Crystal & Symmetry & Method & Result & measured \\
\hline
MgVF$_{5}$ & C2/c, #15 & hybrid DFT (HSE06) & calculated smallest direct gap 3.72 eV & - \\
chalcopyrite Ga2AsP & I-42d & hybrid DFT (HSE06) & calculated smallest direct gap 2.06 eV; calculated E$_{g}$ (with SOC) 1.99 eV & Ga2AsP (alloy, F-43m): band gap = 2.0 eV (300 K); GaP0.5As0.5 (alloy, F-43m): smallest direct gap = 2.04 eV (polycrystal, 1e+17 carriers per cm³, 300 K, electroreflectance) \\